Calculated properties

compound & symmetry & case & measured & theory & remark & electron affinity (EA) [eV] \\
\hline
monoclinic La$_{2}$Ti$_{4}$O$_{11}$ (001) & No. 15 & top layer 2 O, then LaTiO, from the bulk band edges & - & HSE06 & - & 2.3 \\
ScVPt2Sn2 & Pmn21 & (010) surface, ending in ScSn over Pt, from the bulk band edges & - & HSE06 & - & 3.9 \\
tetragonal spinel Cu$_{2}$GeO$_{4}$ (110) & - & top layer a half layer of Cu$_{2}$O$_{4}$, then Ge, Cu$_{2}$O$_{4}$, Ge, Cu$_{2}$O$_{4}$, Ge and Cu$_{2}$O$_{4}$, from the bulk band edges & - & r2SCAN & - & 5.8 \\
orthorhombic SrCu$_{2}$O$_{3}$ (001) & No. 65 & top layer a half layer of Sr, then Cu$_{2}$O$_{3}$, from the bulk band edges & - & r2SCAN & - & 0.9 \\
La3MnAlS7(11-20) & #173 & outermost layer La, subsurface LaS2, from the bulk band edges & - & r2SCAN & - & 2.0 \\
rhombohedral PbSb$_{2}$Te$_{4}$ (10-110) & No. 166 & top layer Te, then Sb, from the bulk band edges & - & r2SCAN+rVV10 & - & 4.0 \\
rhombohedral HgCdTe$_{2}$ (11-20) & No. 160 & top layer HgCdTe$_{2}$, then HgCdTe$_{2}$, from the bulk band edges & - & r2SCAN+rVV10 & - & 5.0 \\
rhombohedral Rb$_{5}$InPb$_{8}$ (0001) & No. 166 & top layer a half layer of Rb, then Pb, from the bulk band edges & - & r2SCAN & - & 1.8 \\
α-sodium monouranate (100) & - & top layer O, then O and Na, from the bulk band edges & - & r2SCAN & - & 4.1 \\
Ca3InP3 & Pnma & (001) surface, ending in Ca over Ca and P, from the bulk band edges & - & r2SCAN & - & 1.5 \\
triclinic C$_{20}$H$_{22}$CdN$_{8}$O$_{6}$ (012) & No. 2 & top layer H (out of CH), then H (out of CNH), C (out of C$_{2}$N), H (out of CH), H, N (out of O$_{2}$NH), H, C (out of CH), C, H (out of CH), H, O$_{2}$H (out of O$_{2}$NH), H, C (out of CH), CN (out of C$_{2}$N), CN (out of CNH), CO, C, NH, C (out of CH) and CdC$_{2}$H$_{2}$, from the bulk band edges & - & HSE06 & - & 2.6 \\
tetragonal MgBeSn$_{2}$As$_{4}$ (110) & No. 82 & top layer As, then MgSn, from the bulk band edges & - & HSE06 & - & 3.9 \\
orthorhombic Ga$_{2}$SnO$_{4}$ (010) & No. 40 & top layer a half layer of O, then Sn, from the bulk band edges & - & HSE06 & - & 3.4 \\
tetragonal Mg$_{2}$Cd$_{3}$Se$_{5}$ (1110) & No. 119 & top layer Mg$_{2}$Cd$_{3}$Se$_{5}$, then Mg$_{2}$Cd$_{3}$Se$_{5}$, from the bulk band edges & - & r2SCAN+rVV10 & - & 4.4 \\
pyrite-type iron diselenide (110) & - & top layer a half layer of Se, then FeSe and Se, from the bulk band edges & - & r2SCAN & - & 4.9 \\
orthorhombic SrCaCrF$_{7}$ (010) & No. 62 & top layer F, then F and SrCaCrF$_{3}$, from the bulk band edges & - & r2SCAN+U & - & 3.1 \\
type-I clathrate Si & Pm-3n & (100) surface, ending in half a plane of Si over 2 Si, from the bulk band edges & Si (Fd-3m): electron affinity = 3.83 eV ((100) face, angle-resolved UPS) & HSE06 & - & 3.9 \\
monoclinic Mg$_{2}$Ni$_{3}$O$_{8}$ (001) & No. 12 & top layer Mg, then 2 O, from the bulk band edges & - & HSE06 & - & 4.8 \\
cubic lithium tetrafluoroantimonate (LiSbF$_{4}$) & No. 198 & (210) facet, top layer F (out of SbF$_{2}$), then Sb, F, SbF (out of SbF$_{2}$) and Li, from the bulk band edges & - & r2SCAN & - & 1.8 \\
tetragonal Ag$_{2}$BeSiS$_{4}$ (110) & No. 82 & top layer a half layer of AgBe, then S, from the bulk band edges & - & r2SCAN & - & 3.3 \\
tetragonal BaPr$_{2}$MnS$_{5}$ (102) & No. 140 & top layer Pr, then S, from the bulk band edges & - & HSE06 & 4f levels left out & 3.3 \\
SrIr2P2 & P3221 & (10-11) surface, ending in SrIr over P, from the bulk band edges & - & r2SCAN & - & 3.0 \\
tetragonal iron trialuminide (FeAl$_{3}$) & No. 136 & (111) facet, top layer Al, then 2 Al, from the bulk band edges & - & HSE06 & - & 4.0 \\
orthorhombic Cu$_{2}$ZnSiTe$_{2}$Se$_{2}$ (010) & No. 42 & top layer a half layer of Cu$_{2}$Te$_{2}$, then ZnSiSe$_{2}$, from the bulk band edges & - & HSE06 & - & 4.5 \\
monoclinic Sr$_{2}$NbMoO$_{6}$ (100) & No. 12 & top layer Sr$_{2}$O$_{2}$, then 2 O, from the bulk band edges & - & r2SCAN+U & - & 0.9 \\
monoclinic Ag$_{2}$Al$_{2}$TeS$_{3}$ (110) & No. 5 & top layer Te, then Al, from the bulk band edges & - & HSE06 & - & 3.8 \\
marcasite iron disulfide (100) & - & top layer S, then Fe, from the bulk band edges & - & r2SCAN & - & 4.5 \\
MgGa2S4 & C2/c & (110) surface, ending in S (out of GaS) over Ga (out of GaS), S (out of GaS), Ga (out of GaS) and S, from the bulk band edges & - & HSE06 & - & 3.6 \\
monoclinic Ca$_{2}$Fe$_{7}$O$_{11}$ (110) & No. 12 & top layer O, then Ca, from the bulk band edges & - & r2SCAN & - & 3.1 \\
monoclinic Hg$_{2}$P$_{3}$Cl (100) & No. 15 & top layer Hg, then P, from the bulk band edges & - & r2SCAN & - & 4.2 \\
monoclinic W(PO$_{4}$)F (001) & No. 15 & top layer O, then O and W, from the bulk band edges & - & HSE06 & - & 5.8 \\
orthorhombic zirconium oxide phosphate (Zr$_{2}$O(PO$_{4}$)$_{2}$) & No. 64 & (100) facet, top layer 2 O, then Zr$_{2}$O$_{5}$P$_{2}$, from the bulk band edges & - & r2SCAN & - & 3.3 \\